First-principles data

With PBE0, we obtain for kagome metal CsTi<sub>3</sub>Bi<sub>5</sub> a lattice constant a of 5.745 Å and a lattice constant c of 9.912 Å.
With rVV10, we obtain for Cs<sub>2</sub>AgF<sub>4</sub> (space group Cmce, no. 64) a lattice constant a of 14.450 Å, a lattice constant b of 6.404 Å and a lattice constant c of 6.403 Å.
With r2SCAN+rVV10, we obtain for BaGa<sub>2</sub>Ge<sub>2</sub>O<sub>8</sub> (space group P2<sub>1</sub>/c, no. 14) a lattice constant a of 8.829 Å, a lattice constant b of 9.895 Å, a lattice constant c of 9.198 Å and a cell angle β of 90.21 degrees.
Calculations on CaV<sub>2</sub>O<sub>6</sub> (space group C2/m, no. 12) with PBE (remark: it relaxed far from the starting structure) yield a lattice constant a of 10.805 Å, a lattice constant b of 3.652 Å, a lattice constant c of 7.245 Å and a cell angle β of 100.62 degrees. In experiments on it, a = 10.063, b = 3.674, c = 7.04 Å (powder, synchrotron X-ray diffraction, on the paper's own axes).
With revPBE, we obtain for Cu<sub>2</sub>MnAl Heusler alloy a lattice constant a of 5.981 Å. Experimentally, it has a = 5.9 Å.
Calculations on ScOs2 (space group P63/mmc) with LAK yield a lattice constant a of 5.223 Å and a lattice constant c of 8.560 Å. As measured, ScOs2 (P63/mmc) has a = 5.179, c = 8.484 Å (C14).
Calculations on BaLa2ZnO5 (space group I4/mcm) with HSEsol yield a lattice constant a of 6.826 Å and a lattice constant c of 11.470 Å. When BaLa2ZnO5 (I4/mcm) is measured, a = 6.91, c = 11.598 Å (tetragonal, x-ray powder Rietveld refinement).
With vdW-DF2, we obtain for beta-MgMoO<sub>4</sub> a lattice constant a of 10.483 Å, a lattice constant b of 9.481 Å, a lattice constant c of 7.146 Å and a cell angle β of 106.49 degrees.
Calculations on CsCl-type ScAl with HSE06 yield a lattice constant a of 3.366 Å. Measurements on ScAl (Pm-3m) find a = 3.45 Å (CsCl type, 298 K).
With rVV10, we obtain for tetragonal CsAuI<sub>3</sub> perovskite a lattice constant a of 8.321 Å and a lattice constant c of 12.061 Å. In the lab, CsAuI3 (I4/mmm) shows a = 8.284, c = 12.092 Å (297 K, diffraction).
Calculations on diamond-cubic Ge (space group Fd-3m, no. 227) with HSE06 yield a lattice constant a of 5.685 Å. In the lab, Ge (Fd-3m) shows a = 5.657 Å (diamond).
With PBEsol, we obtain for beta-Ti3Au (space group Pm-3n) a lattice constant a of 5.041 Å. In the lab, it shows a = 5.096 Å (A15, X-ray diffraction).
Calculations on TmPO<sub>4</sub> (space group I4<sub>1</sub>/amd, no. 141) with LAK yield a lattice constant a of 6.829 Å and a lattice constant c of 5.981 Å. Experiment gives it a = 6.839, c = 5.986 Å (tetragonal).
With revPBE, we obtain for α-Cd<sub>3</sub>P<sub>2</sub> a lattice constant a of 8.946 Å and a lattice constant c of 12.578 Å. Measurements on it find a = 8.754, c = 12.267 Å (diffraction).
Calculations on lillianite (Pb<sub>3</sub>Bi<sub>2</sub>S<sub>6</sub>) with MS2 yield a lattice constant a of 4.083 Å, a lattice constant b of 13.400 Å and a lattice constant c of 20.706 Å. In the lab, Pb3Bi2S6 (Cmcm) shows a = 4.09, b = 13.58, c = 20.51 Å (diffraction, on the paper's own axes).
With PBEsol, we obtain for Bi<sub>3</sub>O<sub>4</sub>Cl (space group C2/c, no. 15) a lattice constant a of 19.136 Å, a lattice constant b of 5.663 Å, a lattice constant c of 5.676 Å and a cell angle β of 107.02 degrees.
Calculations on A15 Nb<sub>3</sub>Al with r2SCAN yield a lattice constant a of 5.184 Å. Experimentally, Nb3Al (Pm-3n) has a = 5.18 Å (A15, metastable, argon jet quenched from 1940 C).
With r2SCAN, we obtain for Fe<sub>3</sub>Al<sub>2</sub>Si<sub>4</sub> (space group Cmcm, no. 63) a lattice constant a of 3.623 Å, a lattice constant b of 12.115 Å and a lattice constant c of 9.970 Å. In the lab, it shows a = 3.669, b = 12.385, c = 10.147 Å (293 K, diffraction, on the paper's own axes).
Calculations on monoclinic WO3 (space group P21/c) with vdW-DF-cx yield a lattice constant a of 7.463 Å, a lattice constant b of 7.395 Å, a lattice constant c of 10.499 Å and a cell angle β of 133.81 degrees. As measured, it has a = 7.297, b = 7.528, c = 7.68 Å (monoclinic, powder, P21/n setting, XRD Rietveld refinement, on the paper's own axes).
Calculations on CsCl-type TlBr (space group Pm-3m, no. 221) with PBE0 yield a lattice constant a of 4.027 Å. As measured, TlBr (Pm-3m) has a = 3.97 Å (CsCl type, 298 K).
Calculations on CuMnO<sub>2</sub> (space group C2/m, no. 12) with rVV10 yield a lattice constant a of 5.656 Å, a lattice constant b of 2.896 Å, a lattice constant c of 5.956 Å and a cell angle β of 103.92 degrees. In experiments on it, a = 5.592, b = 2.883, c = 5.892 Å (on the paper's own axes).
Calculations on haydeeite (Cu<sub>3</sub>Mg(OH)<sub>6</sub>Cl<sub>2</sub>) with r2SCAN+D4 yield a lattice constant a of 6.205 Å and a lattice constant c of 5.721 Å. Experimentally, it has a = 6.273, c = 5.747 Å (293 K, diffraction).
Calculations on TaCl<sub>3</sub> (space group C2/m, no. 12) with RPBE yield a lattice constant a of 6.408 Å, a lattice constant b of 10.057 Å, a lattice constant c of 7.633 Å and a cell angle β of 98.31 degrees.
Calculations on marcasite-type RuAs<sub>2</sub> (space group Pnnm, no. 58) with vdW-DF-cx yield a lattice constant a of 5.438 Å, a lattice constant b of 6.183 Å and a lattice constant c of 2.973 Å. Experiment gives it a = 5.428, b = 6.183, c = 2.969 Å (diffraction, on the paper's own axes).